First-principles data

crystal	symmetry	case	theory	remark	result	experimental value
monoclinic Ga4Al3In3P4Sb6	No. 8	at a pressure of 1.5 GPa	HSE06	-	a-axis length 34.52 Å; cell length b 4.200 Å; unit-cell edge length c 7.270 Å; theoretical density 4.923 g cm⁻³; average nearest-neighbor distance 2.487 Å; d_min(Ga–first shell) 2.353 Å	-
ε-Bi2O3	-	uniaxial [100] strain of +2%	r²SCAN	doubtful: two programs disagree under PBEsol	a-axis length 5.186 Å	Bi2O3 (Pccn): a = 4.955, b = 12.73, c = 5.585 Å (293 K, diffraction, on the paper's own axes)